Calculated properties

AlSe [C2/m]; DFT-PBEsol; calculated band gap 1.1 eV
Al2PAs [Cm], (010) surface plane, 11.9 Å thick; DFT-PBE; calculated band gap 1.1 eV
MnCrGe2 (manganese chromium germanide) [Fm-3m], (110) surface plane, 8.2 Å thick; DFT-PBE; calculated band gap 0.0 eV
SnSSe [P3m1], nanosheet, 1-layer slab; PBE+D3(BJ); calculated band gap 0.9 eV; vs expt.: SnSSe (alloy, P-3m1): band gap = 1.59 eV (nanostructure, diffuse reflectance)
BaSrHf2O6 (barium strontium hafnium oxide) [Cmmm]; hybrid DFT (HSE06); calculated band gap 5.2 eV
InBiSe2Te [R3m]; HSE06@PBE; calculated band gap 0.7 eV
AlTaCSi [R3m], (11-20) surface, 4.5 Å film; DFT (r2SCAN); calculated band gap 0.0 eV
defect chalcopyrite Al2CdS4 [I-4]; DFT-PBE; calculated band gap 3.0 eV; vs expt.: band gap = 4.2 eV (tetragonal, approximate)
HInO2 [Pmn2_1], (100) surface plane, 16.7 Å thick; DFT-PBE; calculated band gap 1.5 eV; vs expt.: HInO2 (Pmn21): optical gap = 3.7 eV (at an unstated temperature, by diffuse reflectance, on a powder)
TiBrCl [P4/nmm]; HSEsol; calculated band gap 3.2 eV
Al3In2P2As3 [Cm]; PBE+D3(BJ); calculated band gap 1.1 eV
SnGeN2 [Ima2], (010) surface plane, 7.7 Å thick; HSE06+D3(BJ); calculated band gap 2.1 eV
cubic BAs [F-43m], (110) surface plane, 5.1 Å thick; hybrid DFT (HSE06); calculated band gap 0.0 eV; vs expt.: BAs (cubic, F-43m): band gap = 2.1 eV (single crystal, (110) face, approximate, interior of cleaved surface, p-type, possible tip-induced band bending, scanning tunnelling spectroscopy)
PbSbAsO6 [P312], (11-20) surface plane, 5.2 Å thick; vdW-DF; calculated band gap 2.7 eV
GeSi5 [Imm2], (100) surface plane, H-capped slab of thickness 3.9 Å; DFT-PBE; calculated band gap 2.1 eV
antifluorite Li2S [Fm-3m], (110) surface, 8.1 Å film; DFT-PBEsol; calculated band gap 3.5 eV
gamma-CuBr [F-43m]; PBE0; calculated band gap 3.0 eV; vs expt.: band gap = 2.94 eV (cubic, 300 K, direct)
ScNbN2Br2 [Pmm2], sheet, 2 layers; PBE+D3(BJ) (remark: doubtful: the gap is so narrow that the bands may be crossed or inverted); calculated band gap 0.0 eV
NaSbO2 [C2/c], (001) surface plane, 4.4 Å thick; HSE06@PBE; calculated band gap 3.7 eV
zinc-blende CuCl [F-43m]; DFT-PBEsol; calculated band gap 0.5 eV; vs expt.: band gap = 3.4 eV (0 K)
Mg3ZnS4 [P-1]; HSE06@PBE; calculated band gap 2.7 eV
ZrHfO4 [P21/m]; MS2; calculated band gap 4.8 eV
Na4SiGeSO5 [Cm]; PBEsol0; calculated band gap 4.9 eV
Ni-Al compound NiAl, film, in (11-20) orientation,, approximately 8 Å thick, {110} in cubic notation, with indium replacing the outermost aluminum; rev-vdW-DF2; calculated band gap 0.0 eV